- lead nickel oxide Pb₂Ni₃O₈ (C2/m, No. 12): r2SCAN+U atomic volume 12.6 Å³/atom
- lanthanum nickel silicide La₃Ni₃Si₇ (Amm2, No. 38): DFT-r2SCAN atomic volume 17.6 Å³/atom
- MoO₃ (molybdenum trioxide) (I23, No. 197): DFT-r2SCAN atomic volume 13.4 Å³/atom; vs lab value: MoO3 (Pnma): volume 12.69 Å³/atom (diffraction)
- Ag₂Ba₂LiKPo₃Te₃ (Pmmn, No. 59), no spin: r2SCAN+rVV10 atomic volume 31.9 Å³/atom
- rhenium aluminum germanide Re₄Al₇Ge (P3₂12, No. 153): DFT-r2SCAN atomic volume 14.3 Å³/atom
- NbZr₄Ge₂Si (I4/mcm, No. 140): DFT-PBEsol atomic volume 18.5 Å³/atom
- sodium silver titanium selenide NaAgTiSe₃ (P3̄1m, No. 162): r2SCAN+rVV10 atomic volume 23.2 Å³/atom
- rhenium iron silicide ReFe₃Si₄ (P4/mmm, No. 123): DFT-r2SCAN atomic volume 11.0 Å³/atom
- indium chromium telluride InCrTe₂ (P3̄m1, No. 164): DFT-r2SCAN atomic volume 28.1 Å³/atom
- intermetallic ZrAuGa (F4̄3m, No. 216): DFT-r2SCAN atomic volume 20.5 Å³/atom
- InSbTe₄ (C2/m, No. 12): r2SCAN+rVV10 atomic volume 31.1 Å³/atom
- intermetallic RuCuZn₄ (Amm2, No. 38): DFT-r2SCAN atomic volume 13.2 Å³/atom
- rubidium praseodymium selenide RbPrSe₄ (P4/nbm, No. 125): r2SCAN+rVV10 atomic volume 29.3 Å³/atom
- ordered In₀.₂₅Ga₀.₇₅O₂H (Pm, No. 6): DFT-r2SCAN atomic volume 8.8 Å³/atom
- tantalum vanadium phosphide TaV₂P (Cmcm, No. 63): DFT-r2SCAN atomic volume 13.9 Å³/atom
- RuVO4 (I41md): DFT-r2SCAN atomic volume 10.1 Å³/atom